Simulation summary

Calculations on orthorhombic perovskite potassium metaniobate with DFT (LDA) yield a V/N of 12.5 Å^3/atom. Measurements on it find a volume of 12.94 Å³/atom (diffraction).
With DFT (r2SCAN), we obtain for ordered Si0.5Sn0.5 (P3m1, No. 156) a D_calc of 4.479 g/cm³, a mean NN distance of 2.602 Å, a cell length a of 4.250 Å, a c of 66.12 Å and a mean bond length between the Sn site and its 4 nearest neighbours of 2.605 Å.
Calculations on HfVSiO6 (P3m1) (at 10 GPa) with DFT (PBE) yield a mean density of states in a window of roughly ±0.2 eV centred on EF of 0.545 states/eV per atom, a degree of spin polarisation around EF of 100 % and a largest atomic spin magnetic moment of 1.055 μB.
With PBE+D3(BJ), we obtain for CrVS4 (P2/m, No. 10) a mean density of states in a window of roughly ±0.2 eV centred on EF of 0.555 states/eV per atom, a degree of spin polarisation around EF of -8.54 % and a largest atomic spin magnetic moment of 1.936 μB.
With DFT (PBE), we obtain for KMgCO3F (P-6m2, No. 187) a conduction-band effective mass of 0.53 mₑ.
With DFT (PBE), we obtain for manganese monophosphide (Pnma, No. 62) (remark: doubtful: it includes the strain energy of another functional's geometry) a formation energy from the elements of -0.59 eV atom⁻¹. Experiment gives it a formation enthalpy of -27 kcal/mol (298 K).
Calculations on Co3PtPd8Ni4 (R3m, No. 160) (at 8 GPa) with EAM (force field) yield a V/N of 12.9 Å^3/atom.
Calculations on ordered Hf0.25Zr0.75O2 (I-42m, No. 121) (+1% uniaxial strain along [110]) with DFT (PBEsol) yield an average strain perpendicular to the loading direction of -0.335 %.
Calculations on Mn2FePtNi4 (Pmm2) with DFT (r2SCAN) yield a magnetic moment per atom of 1.71 μB/atom.
With DFT (PBEsol), we obtain for Th2Sn3Bi3 (R-3m) (-3% uniaxial strain along [0001]) a calculated bandgap energy of 0.00 eV.
Calculations on HgGe2Br6 (P-3m1, No. 164) with DFT (LDA) (remark: doubtful) yield a directional harmonic mean hole mass ⟨1/mh*⟩⁻¹ of 1.361 mₑ.
With DFT (LDA), we obtain for seifertite (SiO2) (Pbcn) a mean high-frequency relative permittivity of 3.539 and a n_avg (long-wavelength limit, mean over directions) of 1.881. When SiO2 (amorphous) is measured, the refractive index is 1.458 (visible). When SiO2 (α-quartz, P3121) is measured, the electronic permittivity is 2.4.
Calculations on a sheet of Sc2SeTe2 with DFT (LDA) (remark: doubtful) yield an E_vac − E_VBM of 5.44 eV.
Calculations on Pd6AlBi (P4/mmm, No. 123) (-0.5% uniaxial strain along [001]) with PET-MAD-S 1.6 (machine-learned potential) yield a strain energy of 0.130 meV atom⁻¹ and a uniaxial tensile stress (negative in compression) of -0.528 GPa.
Calculations on Al4TeSe2S (P3m1, No. 156) with PBE0@PBE yield a calculated minimum vertical band gap of 2.730 eV.
Calculations on NaSb3O9 (P6/mmm) (+2% biaxial strain in the (0001) plane) with PET-OMat-S (machine-learned potential) yield a strain energy of 11.98 meV atom⁻¹ and an average in-plane stress (tensile positive) of 6.191 GPa.
Calculations on Ta3As5 (Pmmm) (at 4 GPa) with DFT (LDA) yield a mean density of states in a window of roughly ±0.2 eV centred on EF of 0.531 states/eV per atom.
With DFT (PBEsol), we obtain for Cd3ZnS3Se (Pm) (+2.25% uniaxial strain along [010]) a conduction-band effective mass of 0.11 mₑ.
Calculations on AlGaCO (R3m) with DFT (PBE) yield a V/N of 12.5 Å^3/atom.
With DFT (r2SCAN), we obtain for Cd2TeSe (P-4m2) (-3.6% biaxial strain in the (110) plane) a conduction-band effective mass of 0.09 mₑ.
With DFT (r2SCAN), we obtain for HfNb2O6 (C2, No. 5) (on the lattice of HfTi2O6) a mean density of states in a window of roughly ±0.2 eV centred on EF of 0.600 states/eV per atom.
Calculations on antiperovskite Na3OCl (+2% biaxial strain in the (001) plane) with DFT (PBE) yield a mean high-frequency relative permittivity of 2.881, a n_avg (long-wavelength limit, mean over directions) of 1.697 and a ne − no of -0.006.
Calculations on PbCdSSe (R3m, No. 160) (at 4 GPa) with r²SCAN+D3(BJ) yield a directional harmonic mean hole mass ⟨1/mh*⟩⁻¹ of 0.423 mₑ.
Calculations on cadmium oxyorthosilicate (P4/nmm, No. 129) (+0.5% biaxial strain in the (001) plane) with DFT (PBEsol) yield a strain energy of 0.201 meV atom⁻¹ and an average in-plane stress (tensile positive) of 0.610 GPa.
Calculations on CuAu-ordered GaP0.5As0.5 (P-4m2, No. 115) (+0.8% biaxial strain in the (001) plane) with GFN1-xTB (tight binding) yield a strain energy of 0.838 meV atom⁻¹ and an average in-plane stress (tensile positive) of 0.733 GPa.
Calculations on ordered Hf0.5Zr0.5O2 (P-4m2, No. 115) with BLYP yield a V/N of 11.9 Å^3/atom.
Calculations on Al5PAs3Sb (Imm2, No. 44) with DFT (PBE) yield a V/N of 24.2 Å^3/atom.
Calculations on Fe3Ni3Si2 (Pmmm, No. 47) (-1% biaxial strain in the (100) plane) with DFT (PBE) yield a mean density of states in a window of roughly ±0.2 eV centred on EF of 0.650 states/eV per atom, a degree of spin polarisation around EF of -55.63 %, a largest atomic spin magnetic moment of 2.053 μB, a strain energy of 1.462 meV atom⁻¹ and an average in-plane stress (tensile positive) of -2.057 GPa.
Calculations on Sb2Se2Te (R-3m, No. 166) with PET-MAD-S 1.6+D3(BJ) (machine-learned potential) yield a V/N of 28.8 Å^3/atom. Experiment gives Sb2Se2Te (R3m) a volume of 28.79 Å³/atom (diffraction).
Calculations on Cu2GaN2I (I-4m2, No. 119) with DFT (PBE) yield a D_calc of 6.866 g/cm³, a mean NN distance of 2.191 Å, a cell length a of 3.907 Å and a mean bond length between the Ga site and its 4 nearest neighbours of 2.070 Å.
Calculations on MoAl2 (Fm-3m, No. 225) with PET-OMat-S (machine-learned potential) yield an elastic stiffness constant C11 of 60.23 GPa, an elastic stiffness constant C12 of 95.62 GPa and an elastic stiffness constant C44 of -23.46 GPa.
Calculations on ScGaAl2N4 (P3m1) with DFT (PBE) yield a directional harmonic mean hole mass ⟨1/mh*⟩⁻¹ of 0.831 mₑ.